| compound | symmetry | theory | density [g/cm³] | mean distance to the nearest neighbour [Å] | lattice constant a [Å] | lattice constant c [Å] | mean distance from the Se site to its 4 nearest neighbours [Å] | experiment |
|---|---|---|---|---|---|---|---|---|
| tetragonal lanthanum copper oxyselenide | P4/nmm | PBE | 6.720 | 2.455 | 4.075 | 8.854 | 2.527 | a = 4.066, c = 8.812 Å |